Calculated properties

Al₃Hf₂Ir₃Mg₃Ti in Imm2, +1.5% isotropic strain within the (001) plane by DD-PBE0 -> calculated band gap 1.23 eV
CoRu₃Sn₈ in P422 by DFT-r2SCAN -> E_f -0.04 eV per atom
GeHfO₄ in Cmmm, +3% isotropic strain within the (001) plane by evGW0@r2SCAN -> calculated band gap 3.75 eV
Ge₃PbTe₈ in P422 by r2SCAN+SOC -> calculated band gap 0.00 eV
Ba₄BrI₄P in C2/m, (100)-plane biaxial strain: +1.6%, cell clamped out of plane by DFT-HSE06 -> calculated minimum direct band gap 2.469 eV
AlCu in P4/mmm by AM05 -> mean density of states in a window of roughly ±0.2 eV centred on E_F 0.299 states/eV per atom, average electron speed at the Fermi level 8.779 10⁵ m/s
NiSi in Pmmn by DFT-r2SCAN -> volume 11.3 Å³/atom [measured: NiSi (Pnma): volume = 12.15 Å³/atom (diffraction)]
OSY in Cmce by DFT-r2SCAN (remark: without LO-TO splitting) -> top zone-centre optical mode 572 cm⁻¹
C₅CrSi₃Ti in P3m1 by LAK -> magnetization M 0.20 μB/atom
CrB-type BV by vdW-DF3-opt2 -> mean density of states in a window of roughly ±0.2 eV centred on E_F 0.307 states/eV per atom, average electron speed at the Fermi level 3.986 10⁵ m/s
BaF₆Pb in R3̄m by r2SCAN+SOC -> volume 15.8 Å³/atom [measured: volume = 15.08 Å³/atom (diffraction)]
Al₂GaP₃ in I4̄m2, +1% isotropic strain within the (001) plane by DFT-PBEsol -> wavenumber of the lowest-lying optical phonon at the Brillouin zone centre (negative if imaginary) 107.4 cm⁻¹, average lattice thermal conductivity at 300 K 38.30 W/mK, κ_lat ⊥ c at 300 K 42.90 W/mK, lattice thermal conductivity (κ_xx + κ_yy + κ_zz)/3 at 300 K with one isotope per element 39.08 W/mK
Ba₂BiNbO₆ in C2/m by HLE17 (remark: doubtful) -> hole conductivity effective mass (directional harmonic mean) 0.444 m_e
ordered Ge₀.₉Si₀.₁ in R3m by DFT-HSE06 -> calculated minimum direct band gap 0.861 eV, hole conductivity effective mass (directional harmonic mean) 0.090 m_e
AsLa₃P in C2/m by DFT-HSE06 -> E_f -1.42 eV per atom
PdPbF6 in R-3m by DD-r2SCANH -> calculated band gap 4.44 eV
BiPTe2I2 in Pm by PET-OMat-S+D3(BJ) (machine-learned potential) -> E_f -0.28 eV per atom
ScCu2Ga4 in R-3m by DFT-HSE06 -> E_f -0.32 eV per atom
Al₇Ba₂Si in P4̄m2 by DFT-PBEsol -> volume 22.6 Å³/atom
Au₃SnSr₂ in R3̄m by DFT-r2SCAN -> mean density of states in a window of roughly ±0.2 eV centred on E_F 0.404 states/eV per atom, Drude plasma energy ħω_p averaged over directions 5.323 eV, in-plane Drude plasma frequency 4.711 eV, c-axis Drude plasma frequency 6.372 eV, (ρλ)_avg over directions 15.02 10⁻¹⁶ Ω m², in-plane ρλ product 18.11 10⁻¹⁶ Ω m²
BTb₂ in R3̄m by DFT-HSE06 -> calculated band gap 0.00 eV
Br₆CaMgTl₂ in R3̄ by DFT (LDA) (remark: doubtful: it includes the strain energy of another functional's geometry) -> E_f -1.61 eV per atom
Mg4STe3 in Cm by optB88-vdW -> volume 31.2 Å³/atom
MgGa2Te2Se2 in C2 by SevenNet-0 (machine-learned potential) -> E_f -0.66 eV per atom